Computed values

According to MACE-MPA-0 (machine-learned potential), MgHgZnS3 (P3m1) (-1.6% biaxial strain in the (0001) plane) has an atomic volume of 23.0 A^3/atom.
In the lab, AlCu (C2/m) shows a volume of 14.03 Å³/atom (diffraction). According to GGA-PBE, rhombohedral AlCu (R-3m, no. 166) has an atomic volume of 13.8 A^3/atom.
According to GGA-PBEsol, monoclinic ordered ZnTe0.75S0.25 (Cm, no. 8) (+2% uniaxial strain along [010]) has an atomic volume of 25.8 A^3/atom.
At the GGA-PBEsol level, rhombohedral NaInH4 (R-3m, no. 166) shows an atomic volume of 11.2 A^3/atom.
In the lab, unstrained LiGaMo2O8 (P-1) shows a volume of 12.93 Å³/atom (293 K, diffraction). According to GGA-PBEsol, LiGaMo2O8 (P-1) (-2.4% biaxial strain in the (010) plane) has an atomic volume of 12.6 A^3/atom.
According to vdW-DF-C09, rhombohedral ordered Hf0.6Zr0.4N (R-3m, no. 166) has an atomic volume of 11.7 A^3/atom.
At the PET-OMat-S (machine-learned potential) level, orthorhombic CoCu (Pmm2, no. 25) (-0.75% biaxial strain in the (001) plane) shows an atomic volume of 11.2 A^3/atom.
At the PET-OMAD-S (machine-learned potential) level, In2Ga3AsN6 (P3m1) shows an atomic volume of 13.2 A^3/atom.
At the GGA-PBE level, orthorhombic Ba2SrTi3O9 (Pmm2, no. 25) (+1% uniaxial strain along [100]) shows an atomic volume of 13.1 A^3/atom.
Experimentally, SiC (R3m) has a volume of 10.33 Å³/atom (diffraction). According to DFT-LDA, 4H-SiC (P63mc) has an atomic volume of 10.2 A^3/atom.
According to PET-OMAD-S (machine-learned potential), Zr4CSb4 (I4/mmm) has an atomic volume of 29.9 A^3/atom.
Measurements on unstrained Sr5Al9 (R-3m) find a volume of 25.47 Å³/atom (diffraction). At the GGA-PBE level, rhombohedral Sr5Al9 (R-3m, no. 166) (-2% biaxial strain in the (0001) plane) shows an atomic volume of 24.6 A^3/atom.
At the GGA-PBE level, Fe4Co3Ni (I4/mmm) (+1.2% biaxial strain in the (100) plane) shows an atomic volume of 11.7 A^3/atom.
At the r²SCAN level, rhombohedral Ni4AgCuSn2 (R-3m, no. 166) (+1.6% biaxial strain in the (0001) plane) shows an atomic volume of 13.9 A^3/atom.
At the GGA-PBE level, monoclinic Nb5VN3 (Cm, no. 8) (-1.5% biaxial strain in the (001) plane) shows an atomic volume of 12.8 A^3/atom.
At the PET-OMat-S (machine-learned potential) level, orthorhombic ordered GdGe0.5Si0.5 (Amm2, no. 38) (+1.6% biaxial strain in the (001) plane) shows an atomic volume of 23.8 A^3/atom.
According to GGA-PBEsol, In6As5N (P31m) (-1.2% biaxial strain in the (0001) plane) has an atomic volume of 25.1 A^3/atom.
At the GGA-PBEsol level, orthorhombic Hf2Si2CGe3 (Amm2, no. 38) shows an atomic volume of 19.5 A^3/atom.
According to r²SCAN, tetragonal Au2MgSiS4 (I-42m, no. 121) (at 4 GPa) has an atomic volume of 20.3 A^3/atom.
According to MACE-MPA-0 (machine-learned potential), trigonal Sc2Al5BN8 (P3m1, no. 156) has an atomic volume of 11.0 A^3/atom.
At the GGA-PBE level, rhombohedral NaLiTaNbO6 (R3, no. 146) shows an atomic volume of 11.7 A^3/atom.
According to GGA-PBEsol, tetragonal SnGe2O3 (P4/mmm, no. 123) has an atomic volume of 13.4 A^3/atom.
Experimentally, MoS2 (R3m) has a volume of 17.61 Å³/atom (diffraction). According to GFN1-xTB (tight binding), 3R-MoS2 (R3m) (remark: doubtful: it relaxed to a cell whose proportions differ from the given one's by over 8%) has an atomic volume of 17.8 A^3/atom.
At the r²SCAN level, rhombohedral NaYAsBr (R3m, no. 160) (at 6 GPa) shows an atomic volume of 23.6 A^3/atom.